Computed values

Calculations on a two-dimensional structure of ordered Ge₀.₅Sn₀.₅S₂ (in the GeSnSe₄ lattice) with PBE+D3(BJ) yield a theoretical band gap of 1.01 eV. With HSE06@PBE, we obtain for Al5BP6 (Cm) (on the lattice of Ga5BP6) a theoretical band gap of 1.91 eV. Calculations on IrRhCo₂ (Cm) (uniaxially strained by +2% along [010], zero transverse strain) with WC yield a theoretical band gap of 0.00 eV. In experiments on ScN (Fm-3m), the band gap is 0.9 eV. Calculations on h-ScN (P63/mmc) with GW (G0W0@LDA) yield a theoretical band gap of 1.61 eV. Calculations on L21 Fe₂CoGa (Fm3̄m) with PW91 yield a theoretical band gap of 0.00 eV. With HSE06, we obtain for ordered ScIn₀.₅Al₀.₅O₃ (R3) a theoretical band gap of 5.60 eV. With PBE0@PBE, we obtain for Ba₂SrHf₃O₉ (P4/mmm) (in the Ba₂CaHf₃O₉ lattice) a theoretical band gap of 6.08 eV. In experiments on WMoS2Se2 (alloy, P63/mmc), the optical gap is 1.74 eV (nanostructure, UV-Vis absorbance). With HSE06@PBE, we obtain for WMoS2Se2 (P3m1) (+2% biaxial strain in the (0001) plane) a theoretical band gap of 1.07 eV. With PBE, we obtain for PtPd₂ (I4/mmm) (uniaxial strain ε = +1% along [100]) a theoretical band gap of 0.00 eV. As measured, SiC (4H, P63mc) at ambient pressure has a band gap of 3.2 eV (indirect). With PBEsol, we obtain for 10H-SiC (P3m1) (at 10 GPa) a theoretical band gap of 1.88 eV. With PBE, we obtain for Ag₂CuSn (Pm) (uniaxial strain ε = +1.2% along [010]) a theoretical band gap of 0.00 eV. With WC, we obtain for ordered Ga₀.₅Al₀.₅Sb (P3m1) (biaxially strained by -4.5% in the (112̄0) plane, cell otherwise fixed) (remark: doubtful: the gap is so narrow that the bands may be crossed or inverted) a theoretical band gap of 0.06 eV. With PBEsol, we obtain for YGaN2 (P3m1) (-1.2% biaxial strain in the (0001) plane) a theoretical band gap of 0.98 eV. When unstrained C (diamond, Fd-3m) is measured, the band gap is 5.5 eV. Calculations on BC8 carbon (-1.2% biaxial strain parallel to (110)) with PBEsol yield a theoretical band gap of 2.17 eV. As measured, HfO2 (phase not stated) has a band gap of 6.0 eV. Calculations on rutile hafnium dioxide with PBE0@PBE yield a theoretical band gap of 6.60 eV. With LDA+U, we obtain for CuAsBr₂I₂ (P2/m) (at p = 1.5 GPa) a theoretical band gap of 0.21 eV.